Calculated properties

compound; space group; system; measured; method; remark; result
BeZn5SSe5; Pm; -; -; PBEsol; -; calculated E_g 1.6 eV
La2InCu; Fm-3m; -; -; MACE-MPA-0 (machine-learned potential); -; cell volume per atom 28 Å3/atom
ordered PtAl0.25Ga0.75Ge; P-43m; ε_[001] = -1%, uniaxial; -; PBEsol; -; cell volume per atom 17 Å3/atom
ordered In0.5Ga0.5N; R3m; -; -; HSE06; -; cell volume per atom 13 Å3/atom
Hf2CuGe; P4/mmm; -; -; N12; -; ΔE_f -0.4 eV per atom
Zr4AuGa; I422; -; -; HSE06; -; cell volume per atom 21 Å3/atom
LaY4Ag; P4/mmm; -; -; optB86b-vdW; -; mean density of states in a window of roughly ±0.2 eV centred on E_F 1.589 states/eV per atom
B20 nickel monosilicide; -; -3% (001) biaxial strain; -; AM05; -; "mean density of states in a window of roughly ±0.2 eV centred on E_F 0.271 states/eV per atom; E_strain 9.930 meV atom⁻¹; average of the two in-plane principal stresses (tension taken as positive) -4.406 GPa"
In2Ga2AsSb3; P-4m2; -; -; HSEsol; without LO-TO splitting; maximum zone-center phonon frequency (no LO-TO splitting) 228 1/cm
Cs3Ga3Sb2AsH3; R3; -; -; r2SCAN; doubtful; hole effective mass m_h* harmonically averaged over directions 0.150 m0
In2AlP2As; P3m1; -; -; GFN1-xTB (tight binding); -; bulk modulus 64 GPa
LaYO3 (lanthanum yttrium oxide); P21/m; -; -; r²SCAN+D3(BJ); -; ΔE_f -3.7 eV per atom
MnCoRhSn; Pmmm; -; -; MACE-MPA-0 (machine-learned potential); -; cell volume per atom 15 Å3/atom
HfPtS2Se2; C2/m; -; -; LDA; -; ΔE_f -0.9 eV per atom
Sr2CdO3; I4/mmm; under 16 GPa; -; r2SCAN; -; "minimum optical phonon frequency ω_min at the Γ point (imaginary modes negative) 96.72 1/cm; one-third of the trace of the high-frequency dielectric tensor 4.188; isotropically averaged refractive index n(λ → ∞) 2.046; n_e − n_o 0.003"
HfSeTe; P3m1; +3% (0001) biaxial strain; -; HSE06+D3(BJ); -; cell volume per atom 27 Å3/atom
AcZn2VN4; I-42m; +1% uniaxial strain along [001]; -; PBEsol; -; "minimum optical phonon frequency ω_min at the Γ point (imaginary modes negative) 134.5 1/cm; one-third of the trace of the high-frequency dielectric tensor 9.308; isotropically averaged refractive index n(λ → ∞) 3.051"
TaCuZn2; P4/mmm; -; -; PBEsol; -; "orientation-averaged ρλ product 10.45 10⁻¹⁶ Ω m²; ρ_0λ within the basal plane 8.718 10⁻¹⁶ Ω m²; ρλ figure of merit for c-axis transport 17.36 10⁻¹⁶ Ω m²; VRH Poisson's ratio 0.307; v_L (polycrystal) 4.697 km s⁻¹; polycrystalline transverse sound velocity 2.480 km s⁻¹"
K2TeCl4; I4/mmm; -; -; vdW-DF2; -; cell volume per atom 32 Å3/atom
Ti2CuPb; P4/mmm; -; -; HSE06; -; minimum optical phonon frequency ω_min at the Γ point (imaginary modes negative) 85.21 1/cm
Ti4InC2Se; P-6m2; -; -; r2SCAN; -; ΔE_f -1.0 eV per atom
MgCd2Te3; Cmc21; -; -; HSE06; -; calculated E_g 2.1 eV
Nb5VIn2; I4/mmm; -; -; PBEsol; -; mean density of states in a window of roughly ±0.2 eV centred on E_F 0.606 states/eV per atom
ordered Ge0.5Si0.5O2; I41md; ε_[110] = +2%, uniaxial; -; G0W0+BSE; -; refractive index at λ = 589 nm from the Bethe–Salpeter equation 1.905
C54-titanium disilicide; -; +0.8% (100) biaxial strain; unstrained TiSi2 (Fddd): volume 14.14 Å³/atom (diffraction); PBEsol; -; cell volume per atom 14 Å3/atom
CsRbAgCl7; I-4m2; -; -; evGW@r²SCAN; -; calculated E_g 3.0 eV
CaAuSb; Amm2; -; -; HSE06; -; calculated E_g 0.0 eV
YCoGa5; P4/mmm; -; -; MACE-MPA-0 (machine-learned potential); -; cell volume per atom 17 Å3/atom
LiTiRuP; F-43m; -; -; LDA; -; hole effective mass m_h* harmonically averaged over directions 0.783 m0
ScGeSe3; Cmc21; -0.5% (010) biaxial strain; -; rVV10; -; "mean density of states in a window of roughly ±0.2 eV centred on E_F 0.337 states/eV per atom; E_strain 0.399 meV atom⁻¹; average of the two in-plane principal stresses (tension taken as positive) -0.505 GPa"
Cd3PI3; Pm; -; -; WC; -; cell volume per atom 35 Å3/atom
ordered TiSi0.5Ge0.5O4; I-4m2; -; -; r²SCAN+D3(BJ)-ATM; -; "minimum optical phonon frequency ω_min at the Γ point (imaginary modes negative) 130.3 1/cm; one-third of the trace of the high-frequency dielectric tensor 5.425; isotropically averaged refractive index n(λ → ∞) 2.329; n_e − n_o -0.013"